When the neutral Cu interstitial (Cu_{i}) in YScIn2N4 (No. 12) (32-site supercell) is calculated with HSE06, the calculated widest band gap in the vicinity of the Fermi level is 1.728 eV and the calculated ε(lowest unoccupied) − ε(highest occupied) is 0.000 eV.

We ran GGA-PBEsol on As substituting for Al in elpasolite Rb2NaAlF6 (Fm-3m) (1 in 4) and found that its calculated widest band gap in the vicinity of the Fermi level is 5.017 eV and its calculated ε(lowest unoccupied) − ε(highest occupied) is 5.017 eV.

When 2H delafossite silver aluminate is calculated with PBE0, the calculated widest band gap in the vicinity of the Fermi level is 3.690 eV and the calculated ε(lowest unoccupied) − ε(highest occupied) is 3.690 eV. Experimentally, AgAlO2 (Pna21) has a band gap of 2.83 eV.

We ran DD-PBE0 on Pb substituting for Ag in Rb5AgO2Te (P4/mmm) (1 in 4) and found that its calculated widest band gap in the vicinity of the Fermi level is 2.107 eV, its calculated ε(lowest unoccupied) − ε(highest occupied) is 2.107 eV, its net spin magnetization integrated over the cell is 1 Bohr magnetons and its largest atomic spin magnetic moment is 0.058 Bohr magnetons.

When a neutral Se vacancy (V_{Se}) (site 2 of 3) in ordered Ga2Se1.5Te1.5 (No. 8) (30-site supercell) is calculated with HSE06, the calculated widest band gap in the vicinity of the Fermi level is 1.656 eV and the calculated ε(lowest unoccupied) − ε(highest occupied) is 1.656 eV.

We ran HSE06 on a neutral S vacancy (V_{S}) (site 1 of 5) in a sheet of ordered Sn0.8Ge0.2SSe (30-site supercell) and found that its calculated widest band gap in the vicinity of the Fermi level is 0.335 eV and its calculated ε(lowest unoccupied) − ε(highest occupied) is 0.000 eV.

We ran HSE06 on Pb substituting for Na in Na2SnF6 (P-31m) (1 in 6) and found that its calculated widest band gap in the vicinity of the Fermi level is 5.415 eV and its calculated ε(lowest unoccupied) − ε(highest occupied) is 0.000 eV.

We ran HSE12s on ordered Mg0.5Cd0.5SiP2 (No. 82) and found that its calculated widest band gap in the vicinity of the Fermi level is 2.067 eV and its calculated ε(lowest unoccupied) − ε(highest occupied) is 2.067 eV.

We ran HSE06 on a neutral Cd-on-Zn antisite defect (Cd_{Zn}) in ordered Cd0.5Zn1.5SnO4 (No. 166) (28-site supercell) and found that its calculated widest band gap in the vicinity of the Fermi level is 2.027 eV and its calculated ε(lowest unoccupied) − ε(highest occupied) is 2.027 eV.

When ZrTiS4 (C2/m) is calculated with LDA, the calculated widest band gap in the vicinity of the Fermi level is 0.201 eV and the calculated ε(lowest unoccupied) − ε(highest occupied) is 0.201 eV.

When a substitutional O impurity at the S site (O_{S}) in Ag3SbS2Se2 (No. 5) (1/8 substitution) is calculated with HSE06 (remark: doubtful), the calculated widest band gap in the vicinity of the Fermi level is 1.008 eV.

We ran HSE06 on a neutral Ga vacancy (V_{Ga}) in a sheet of ordered In0.5Ga0.5Te (36-site supercell) and found that its calculated widest band gap in the vicinity of the Fermi level is 1.288 eV and its calculated ε(lowest unoccupied) − ε(highest occupied) is 0.000 eV.

We ran HSE06+D3(BJ) on a substitutional P impurity at the S site (P_{S}) (next to 2 In and 1 Sc) in ScInS3 (No. 9) (1/18 substitution) (remark: doubtful) and found that its calculated widest band gap in the vicinity of the Fermi level is 1.160 eV.

We ran HSE06 on a substitutional Se impurity at the As site (Se_{As}) (site 2 of 3) in Ga4Al2PAs5 (No. 146) (1/20 substitution) and found that its calculated widest band gap in the vicinity of the Fermi level is 1.506 eV and its calculated ε(lowest unoccupied) − ε(highest occupied) is 0.000 eV.

When a substitutional S impurity at the Te site (S_{Te}) (site 1 of 2) in ordered PbSe0.625Te0.375 (No. 12) (1/9 substitution) is calculated with HSE06, the calculated widest band gap in the vicinity of the Fermi level is 0.935 eV and the calculated ε(lowest unoccupied) − ε(highest occupied) is 0.935 eV.

We ran HSE06 on MgZnSi2O6 (C2/c) and found that its calculated widest band gap in the vicinity of the Fermi level is 5.998 eV and its calculated ε(lowest unoccupied) − ε(highest occupied) is 5.998 eV.